Computed values

| Crystal | Space group | System | Functional | Result | lab value |
|---|---|---|---|---|---|
| TaPt2 | I4/mmm | Co substituting for Pt, 1 in 18 | r²SCAN | lattice constant a 3.372 Å; c-axis lattice parameter 8.449 Å; average of the 10 shortest interatomic distances from the doping site 2.689 Å; relative change in volume per atom -0.852 % | - |
| Ni₅Ge₃ | P6₃/mcm | antimony dopant on a germanium site, 1 in 12 | r²SCAN | lattice constant a 6.896 Å; c-axis lattice parameter 4.867 Å; average of the 9 shortest interatomic distances from the doping site 2.550 Å; relative change in volume per atom 2.316 % | - |
| NbW₂S₃Te₃ | Cm | arsenic dopant on a sulfur site (site 2 of 3), 1 in 9 | r²SCAN+rVV10 | lattice constant a 13.64 Å; unit-cell edge length b 3.429 Å; c-axis lattice parameter 10.47 Å; average of the 3 shortest interatomic distances from the doping site 2.597 Å; relative change in volume per atom -0.204 % | - |
| Hf6PdGa2 | P-62m | - | r²SCAN | lattice constant a 7.835 Å; c-axis lattice parameter 3.348 Å | - |
| MgAgSe2O6 | C2/m | I substituting for Se, 1 in 6 | r²SCAN | lattice constant a 8.304 Å; unit-cell edge length b 5.512 Å; c-axis lattice parameter 6.572 Å; average of the 3 shortest interatomic distances from the doping site 1.805 Å; relative change in volume per atom 2.414 % | - |
| Hf₂GaN | R3m | - | r²SCAN | lattice constant a 3.192 Å; c-axis lattice parameter 20.98 Å; density 11.86 g/cm^3; ⟨d_NN⟩ 2.395 Å; closest atom–atom distance 2.221 Å | - |
| Hf5Fe4Zn | P4/mmm | - | r²SCAN | lattice constant a 3.136 Å; c-axis lattice parameter 15.98 Å; density 12.48 g/cm^3; ⟨d_NN⟩ 2.719 Å; closest atom–atom distance 2.706 Å | - |
| FeGa | R-3m | bismuth dopant on an iron site (site 1 of 3), 1 in 13 | r²SCAN | lattice constant a 13.05 Å; c-axis lattice parameter 7.617 Å; average of the 12 shortest interatomic distances from the doping site 2.794 Å; relative change in volume per atom 8.372 % | - |
| SrMgCu₂Ga₂ | C2/m | zinc dopant on a magnesium site, 1 in 4 | r²SCAN | lattice constant a 7.388 Å; unit-cell edge length b 4.265 Å; c-axis lattice parameter 7.331 Å; average of the 12 shortest interatomic distances from the doping site 2.763 Å; relative change in volume per atom -1.319 % | - |
| Hf₆In₂N | Fm-3m | - | r²SCAN | lattice constant a 8.869 Å; density 12.52 g/cm^3; ⟨d_NN⟩ 2.456 Å; average distance d_avg from In to the 12 nearest atoms 3.136 Å | - |
| 3R-lithium titanium disulfide | - | - | r²SCAN | lattice constant a 3.464 Å; c-axis lattice parameter 18.39 Å | a = 3.53, c = 18.075 Å (3-layer polytype, powder) |
| HfFeCoGa | F-43m | - | r²SCAN | lattice constant a 5.958 Å | - |
| NaCd₂InS₄ | Cm | - | PBEsol | lattice constant a 15.18 Å; unit-cell edge length b 4.118 Å; c-axis lattice parameter 7.349 Å; density 3.995 g/cm^3; ⟨d_NN⟩ 2.488 Å; β angle of the conventional unit cell 117.4 degrees | - |
| Co2Pd4Ni5 | C2/m | - | r²SCAN | lattice constant a 13.09 Å; unit-cell edge length b 3.690 Å; c-axis lattice parameter 5.838 Å; density 10.26 g/cm^3; ⟨d_NN⟩ 2.484 Å; β angle of the conventional unit cell 105.9 degrees | - |
| Ca2ZnGa4Al3 | P-4m2 | - | r²SCAN | lattice constant a 4.255 Å; c-axis lattice parameter 10.91 Å | - |
| YZrN2 | P4/mmm | Ti substituting for Y, 1 in 8 | r²SCAN | lattice constant a 3.318 Å; c-axis lattice parameter 4.681 Å; average of the 6 shortest interatomic distances from the doping site 2.248 Å; relative change in volume per atom -2.324 % | - |